Simulation summary

With rSCAN, we obtain for cubic YCu₅ (F4̄3m, no. 216) a mean atomic volume of 14.2 Å3/atom. When YCu5 (P6/mmm) is measured, the volume is 14.76 Å³/atom (diffraction). With DD-PBE0+SOC, we obtain for SiGeO4 (P1) (at 4 GPa) a computed E_gap of 8.61 eV. Calculations on hexagonal K₄Na₂PAs (P6̄m2, no. 187) with HISS yield a mean atomic volume of 31.4 Å3/atom. With HSE06, we obtain for orthorhombic Cs₂Sn₂Br₅I (Amm2, no. 38) an orientationally averaged effective hole mass (harmonic average) of 0.126 m_e. Calculations on orthorhombic ScY₂N₃ (Immm, no. 71) with PET-OMat-S (machine-learned potential) yield a mean atomic volume of 13.7 Å3/atom. Calculations on rhombohedral TaSe₂ (tantalum diselenide) (R3̄m, no. 166) (-2.25% uniaxial deformation along [112̄0]) with r²SCAN+D3(BJ) yield a c-axis length of 19.30 Å, a volumetric mass density of 8.504 g/cm3, a mean nearest-neighbour distance of 2.581 Å, a min. Se–1NN distance of 2.581 Å, a distance from Se to its farthest first-shell neighbor of 2.592 Å and an average Poisson strain of 0.393 %. Experimentally, unstrained TaSe2 (CdCl2 type, R-3m) has a = 3.446, c = 19.101 Å (X-ray powder diffraction) and a density of 8.593 g/cm³ (powder, X-ray density). Calculations on triclinic Na₂YKI₅Br (P1, no. 1) (in the Na₂YAgI₅Br lattice) with r²SCAN (remark: without LO-TO splitting) yield a highest optical phonon frequency at Γ of 189 cm⁻¹. With PBEsol, we obtain for Cs3RbS2 (P-4m2) a mean atomic volume of 41.6 Å3/atom. Calculations on orthorhombic ZrRhPdCu (Pmmm, no. 47) with HSE06 yield a computed E_gap of 0.00 eV. Calculations on tetragonal Co₂NiRu₅ (I4/mmm, no. 139) with r²SCAN yield an electronic DOS in a window of about ±0.4 eV centered on the Fermi energy of 1.208 states/eV per atom, a spin polarization near the Fermi level of -1.94 %, a highest Γ-point phonon frequency of the simulation cell of 240.6 cm⁻¹, a highest spin magnetic moment among all atomic sites of 1.617 μ_B and an enthalpy of mixing ΔH_mix from the P4/mmm end members CoNi₃ and CoRu₃ of 19.77 meV/atom. With DD-RSH-CAM, we obtain for tetragonal CsK₂AsO₄ (I4̄2m, no. 121) (pressurized to 5 GPa) a computed E_gap of 8.37 eV. Calculations on rhombohedral Pt₃Cu₂ (R3̄m, no. 166) (pressurized to 4 GPa) with PBEsol yield an electronic DOS in a window of about ±0.2 eV centered on the Fermi energy of 0.818 states/eV per atom. Calculations on hexagonal Cd₂MnS₃ (P6₃mc, no. 186) with HSE06 (remark: not the ground state) yield a magnetic moment of 0.83 μ_B/atom. Calculations on tetragonal CaZrPt₂ (P4/mmm, no. 123) with r²SCAN yield a mean atomic volume of 20.3 Å3/atom. Calculations on rhombohedral Cd₄SSeTe₂ (R3̄m, no. 166) (pressurized to 1.5 GPa) with LDA yield an electronic DOS in a window of about ±0.2 eV centered on the Fermi energy of 0.281 states/eV per atom. Calculations on BaSr2Pb3Se4S2 (C2) with HSE06 yield a formation enthalpy of -1.42 eV atom⁻¹.